An ultrathin sheet of NbTaZr₂S₄Se₄ (-0.75% biaxial strain in its plane) was studied in GGA-PBEsol (remark: doubtful), where its N(E) within ~0.2 eV of EF equals 0.465 states/eV per atom.
GeSiO₄ (No. 113) (on the lattice of SnSiO4) was studied in GGA-PBE (remark: doubtful), where its orientationally averaged electronic relative permittivity εr,∞ equals 4.896 and its isotropically averaged refractive index n(λ → ∞) equals 2.213.
austenite (elemental iron) was studied in GGA-PBE (remark: not the ground state), where its K0 equals 215 GPa. In the lab, Fe (Fm-3m) shows a bulk modulus of 127 GPa (fcc, zero-pressure value from linear pressure fit, synchrotron X-ray diffraction).
SiC7 (P-6m2) was studied in PBE+D3(BJ), where its a equals 2.659 Å, its unit-cell edge length c equals 13.44 Å, its ρ equals 2.263 g/cm³ and its nearest-neighbor distance averaged over all atoms equals 1.535 Å.
Within r²SCAN, Al₂Ni₉Ge (No. 123) (+2.25% biaxial strain in the (100) plane) is found to have a net magnetic moment μ of 0.2 μB/atom.
Within rVV10, AlSrSiH (No. 156) is found to have a polycrystalline shear modulus in the Voigt-Reuss-Hill approximation of 40.07 GPa, a Young's modulus (Voigt–Reuss–Hill average) of 95.66 GPa, a C11 of 139.2 GPa, a C12 of 38.09 GPa and a C13 of 21.56 GPa.
HgCs₂S₂ (No. 55) (+2.4% biaxial strain in the (010) plane) was studied in GGA-PBEsol (remark: doubtful), where its hole eff. mass (directional harmonic avg.) equals 3.656 m₀.
Nb₂AsP (No. 44) was studied in GGA-PBEsol, where its distance from As to its farthest first-shell neighbor equals 2.602 Å.
ErCuAs2 (P4/nmm) was studied in GGA-PBE (remark: not the ground state), where its ρ equals 8.368 g/cm³, its nearest-neighbor distance averaged over all atoms equals 2.686 Å, its a equals 3.939 Å, its unit-cell edge length c equals 9.735 Å and its mean Er-site bond distance (CN = 12) equals 3.076 Å. Experimentally, it has a = 3.865 Å (powder X-ray diffraction).
Within CHGNet 0.3.0 (machine-learned potential), barium zirconium oxide (No. 65) (on the lattice of PbZrO3) (remark: without LO-TO splitting) is found to have a highest-frequency Γ mode without LO–TO splitting of 486 1/cm. Measurements on unstrained BaZrO3 (cubic perovskite, Pm-3m) find a highest zone-centre phonon of 516 cm⁻¹ (single crystal, infrared reflectivity with Kramers-Kronig analysis).
Within GGA-PBEsol, CoHfSi₂ (No. 47) is found to have a formation energy from the elements of -0.5 eV atom⁻¹.
half-Heusler SnPtMn (No. 216) was studied in GGA-PBE, where its formation energy from the elements equals -0.3 eV atom⁻¹.
Within HSE06@PBE, ZnMgSiO₄ (No. 12) is found to have a calculated min. direct gap of 5.318 eV.
Within GGA-PBEsol, Au3TaS2Te2 (Cmm2) (-2.4% biaxial strain in the (010) plane, other dimensions held) is found to have a calculated energy gap of 0.7 eV.
NaGeNO (Pca21) was studied in GGA-PBEsol (remark: doubtful), where its hole eff. mass (directional harmonic avg.) equals 2.970 m₀.
SiO2 (P6522) was studied in r²SCAN, where its formation energy from the elements equals -3.0 eV atom⁻¹. As measured, SiO2 (alpha quartz, P3121) has a formation enthalpy of -910.94 kJ/mol.